Volume: theory against experiment

K2SrCu(NO2)6 (Fmmm). Calculations give 13.41 Å³/atom with r2SCAN+U and 13.36 Å³/atom with r²SCAN. Measurements give 13.56 Å³/atom (diffraction).

ErMg2 (P63/mmc). Calculations give 26.12 Å³/atom with GGA-PBEsol, 25.52 Å³/atom with GGA-PBE, 25.36 Å³/atom with PET-OMat-S (machine-learned potential) and 25.34 Å³/atom with r²SCAN. In the lab it is 25.20 Å³/atom (diffraction).

Ba2CuF6 (Cmce). Calculations give 15.13 Å³/atom with r2SCAN+U, 16 Å³/atom with GGA-PBE, 15.15 Å³/atom with r²SCAN, 14.81 Å³/atom with r2SCAN+U+rVV10, 15.47 Å³/atom with PBE0, 14.68 Å³/atom with r2SCAN+rVV10, 14.88 Å³/atom with GGA-PBEsol and 15.47 Å³/atom with HSE06. Experiment gives 15.09 Å³/atom (diffraction).

CrB-type TaB. Calculations give 11.11 Å³/atom with PET-OMAD-S (machine-learned potential), 11.02 Å³/atom with HSEsol, 11.23 Å³/atom with r²SCAN, 11.1 Å³/atom with GGA-PBEsol, 11.36 Å³/atom with GGA-PBE, 10.88 Å³/atom with LDA, 11.19 Å³/atom with HSE06 and 11.29 Å³/atom with r2SCAN-L. Experiment gives 11.21 Å³/atom (diffraction).

C10H14B2Cl4N2O4Pd (P-1). Calculations give 11 Å³/atom with r2SCAN+rVV10. Measurements give 11.42 Å³/atom (100 K, diffraction).

Ba3Lu4O9 (R3). Calculations give 16.52 Å³/atom with GGA-PBE, 16 Å³/atom with r2SCAN+D3(BJ), 15.86 Å³/atom with GGA-PBEsol, 16.15 Å³/atom with r²SCAN, 15.96 Å³/atom with r2SCAN+rVV10, 16.41 Å³/atom with MACE-MPA-0 (machine-learned potential), 16.23 Å³/atom with HSE06 and 16.07 Å³/atom with MACE-MPA-0+D3(BJ) (machine-learned potential). Experiment gives 16.24 Å³/atom (diffraction).

CaAl2Si2O7(OH)2·H2O (Pnma). Calculations give 8.86 Å³/atom with r²SCAN. Measurements give 8.86 Å³/atom (233 K, diffraction).

C4H8N3O3P (P21). Calculations give 9.17 Å³/atom with r2SCAN+rVV10. Experiment gives 9.84 Å³/atom (273 K, diffraction).

Na5LuW4O16 (I41/a). Calculations give 13.94 Å³/atom with r²SCAN. Measurements give 14.06 Å³/atom (diffraction) and 14.07 Å³/atom (300 K, diffraction).

Tl2Ba2CuO6 (Cmce). Calculations give 16.67 Å³/atom with GGA-PBE, 16.06 Å³/atom with r²SCAN, 16.15 Å³/atom with r2SCAN+U, 16.61 Å³/atom with PBE+D3 and 16.01 Å³/atom with PET-MAD-S 1.6 (machine-learned potential). Experiment gives 15.87 Å³/atom (diffraction).

Cs4B9S9 (P-1). Calculations give 24.71 Å³/atom with r²SCAN. Experiment gives 23.97 Å³/atom (diffraction).

Sr10Al2ClF25 (Fd-3m). Calculations give 14.46 Å³/atom with r²SCAN. In the lab it is 14.57 Å³/atom (diffraction).

C2H10N2O12S4Zn3 (C2/c). Calculations give 10.46 Å³/atom with r2SCAN+rVV10. In the lab it is 10.87 Å³/atom (296 K, diffraction).

PtF5 (P21/c). Calculations give 12.52 Å³/atom with r2SCAN+rVV10. Experiment gives 14.00 Å³/atom (293 K, diffraction).

C12H6O2S2 (P21/c). Calculations give 10.95 Å³/atom with r2SCAN+rVV10. In the lab it is 11.26 Å³/atom (95 K, diffraction).

K2S2O5 (P21/m). Calculations give 17.62 Å³/atom with SOGGA, 18.69 Å³/atom with SevenNet-l3i5 (machine-learned potential), 16.98 Å³/atom with PET-MAD-S 1.6+D3(BJ) (machine-learned potential), 17.55 Å³/atom with r²SCAN, 18.25 Å³/atom with HSE06, 17.72 Å³/atom with GGA-PBEsol, 19.05 Å³/atom with MACE-MPA-0 (machine-learned potential) and 16.91 Å³/atom with r2SCAN+rVV10. In the lab it is 17.50 Å³/atom (diffraction).